DFT results

r²SCAN+rVV10 predicts that Cl2PSc2 (space group R-3m) has a calculated band gap of 0.00 eV.

r²SCAN+D4 predicts that LuGeTe4 (space group Cmcm) has an energy of formation of -0.60 eV per atom.

r2SCAN predicts that AgLaPb (space group F-43m) has a volume of 29.2 Å³ per atom.

HSE06 predicts that lanarkite-type O5Pb2Se has an energy of formation of -0.99 eV per atom.

r2SCAN predicts that Rb2SbF5 (space group Cmcm) has a calculated least direct gap of 5.44 eV.

PBEsol with the coupling to phonons gives HgSr2 (space group I4/mmm) a Sommerfeld coefficient γ of 6.22 mJ/(mol K²).

r²SCAN+rVV10 gives Ni2AsPo2 (space group P63/mmc) a share of sunlight that a flat surface absorbs of 38 %, a plasmonic quality −ε1/ε2 at 633 nm of 0.34 and a reflectance at 633 nm of 60 %.

DD-r²SCANH with spin-orbit coupling predicts that PbPdSi(P2O7)2 (space group P21/m) has an excess of the least direct gap over the band gap by DD-r2SCANH of 0.20 eV.

r²SCAN+rVV10 predicts that O3SeSr (space group Pnma) has a volume of 15.0 Å³ per atom. Measurements on O3SeSr (P21/m) find a volume of 15.29 Å³/atom (295 K, diffraction).

r2SCAN gives ordered Rb0.5Li0.5Br (space group Cmc2_1) a density of 3.30 g/cm³, an energy above competing phases of -2 meV/atom and a cohesive energy of 3.12 eV/atom.

r²SCAN+rVV10 predicts that LaPdSb2 (space group P4/nmm) has a volume of 25.6 Å³ per atom.

r2SCAN gives thiospinel CuS4Ti2 (space group Fd-3m) a largest atomic moment of 0.31 μB, a magnetisation of 0.07 T, a size of the spin polarisation at Fermi level of 55 % and a lead of parallel spins over the best other order of 7 meV per magnetic atom.